Calculated properties

Calculations on CoRu in Pm-3m with TPSS yield a computed band gap of 0.00 eV. With MS2, we obtain for cubic BaTiO3 in Pm-3m (shear strain of +3.6% between the [001] and [110] directions) a mean electron mass of 0.61 electron masses. In the lab, unstrained BaTiO3 (phase not stated) shows an electron mass of 10 m_e (smallest effective mass, slightly oxygen-deficient). Calculations on pilsenite (Bi4Te3) (+3% (0001) biaxial strain) with PBE yield a volume of 36.8 Å³ per atom. In the lab, unstrained Bi4Te3 (R-3m) shows a volume of 34.22 Å³/atom (diffraction). Calculations on LaZn2 in Imma with PET-OMat-S (machine-learned potential) yield an energy of formation of -0.38 eV per atom. Experiment gives it a formation enthalpy of -101 kJ/mol (give or take 0.061, at 298 K, by solution calorimetry in tin). With PBE+U, we obtain for VTaO4 in I41md an energy of formation of -3.05 eV per atom. Calculations on 15R-SiC in R3m (+2.4% biaxial strain parallel to (0001), zero out-of-plane strain) with LDA yield a mean electron mass of 0.34 electron masses. In the lab, unstrained SiC (15R, R3m) shows an electron mass of 1 m_e. Calculations on a two-dimensional crystal of Sb2Te3 (biaxially strained in plane by +1%) with PET-OMat-S (machine-learned potential) yield an energy relative to the unstrained cell of 1.323 meV/atom and a mean in-plane stress, positive in tension of 0.635 N/m. With PBE0@PBE, we obtain for K4Na4SiGe3As8 in C2 (-2.4% biaxial strain in the (001) plane) a computed band gap of 2.08 eV. With PET-OMat-S (machine-learned potential), we obtain for SbBP2 in P3m1 (remark: without LO-TO splitting) a top optical phonon of 635 cm⁻¹. Calculations on Y5Al3O12 in P-1 with PBE yield an energy of formation of -3.33 eV per atom. Calculations on Ca2ZrTiO6 in P4/mmm (on the lattice of Sr2ZrTiO6) with rigid-ion Morse (force field) yield a shear modulus (Hill average) of 88.46 GPa, a Young's modulus (Hill average) of 221.4 GPa, an elastic constant C11 of 268.8 GPa, an elastic constant C12 of 103.6 GPa, an elastic constant C13 of 71.61 GPa and an elastic constant C33 of 303.8 GPa. With WC, we obtain for LuGa2AlS6 in R3 (remark: doubtful: it includes the strain energy of another functional's geometry) an energy of formation of -1.06 eV per atom. Calculations on ZrNb4CrN6 in P3m1 with PBE yield a net moment of 0.18 μB per atom. With PBEsol, we obtain for gamma-TiAl in P4/mmm a lattice constant a of 2.797 Å, a lattice constant c of 4.031 Å, a density of 3.942 g/cm³, a mean distance to the nearest neighbour of 2.797 Å, a shortest distance from Ti to its first shell of neighbours of 2.797 Å and a longest distance from Ti to its first shell of neighbours of 2.824 Å. Measurements on TiAl (tetragonal P4/mmm) find a = 2.831, c = 4.067 Å (phase in multiphase Ta-doped Ti-Al alloy, XRD Rietveld refinement). Measurements on TiAl (γ, tetragonal, P4/mmm) find a density of 3.84 g/cm³. Calculations on zinc-blende CdTe in F-43m (+0.5% (110) biaxial strain) with GW (G0W0@PBE) yield a computed smallest direct gap of 1.406 eV. As measured, unstrained CdTe (cubic, F-43m) has a band gap of 1.45 eV. Calculations on rock-salt ZrN in Fm-3m with r2SCAN (remark: without LO-TO splitting) yield a top optical phonon of 488 cm⁻¹. With PBEsol, we obtain for HfZrS4 in Pc (remark: doubtful: it includes the strain energy of another functional's geometry) an energy of formation of -1.63 eV per atom. Calculations on BiGaO3 in C2/m (+0.8% uniaxial strain parallel to [001]) with PBE+D4 yield an energy relative to the unstrained cell of 0.317 meV/atom and a uniaxial stress, positive in tension of 0.925 GPa. Calculations on Fe2Co3Pt7Ni2 in P4mm with PBEsol yield a volume of 13.0 Å³ per atom. With LDA, we obtain for BN in Fmm2 (under 1 GPa) a volume of 8.5 Å³ per atom. Experimentally, BN (F-43m) at ambient pressure has a volume of 5.91 Å³/atom (diffraction). Calculations on bulk Janus 3R-MoSSe (+2% uniaxial strain parallel to [11-20]) with LDA (remark: doubtful) yield a mean electron mass of 0.62 electron masses. With PBEsol, we obtain for Li4WO4 in I4/m a density of 5.036 g/cm³, a mean distance to the nearest neighbour of 1.899 Å, a lattice constant a of 7.708 Å, a lattice constant c of 3.059 Å and a mean distance from the W site to its 4 nearest neighbours of 1.919 Å. With PBEsol+D3, we obtain for ordered Mg0.25Zn0.75O in P3m1 (-1.6% (0001) biaxial strain) a hole mass (harmonic mean over directions) of 0.685 m_e, an energy relative to the unstrained cell of 4.155 meV/atom and a mean in-plane stress, positive in tension of -3.219 GPa. Calculations on TiTa2V5C4 in P3m1 (-4.5% biaxial strain in the (0001) plane) with MACE-MPA-0 (machine-learned potential) yield an energy relative to the unstrained cell of 68.50 meV/atom and a mean in-plane stress, positive in tension of -22.06 GPa.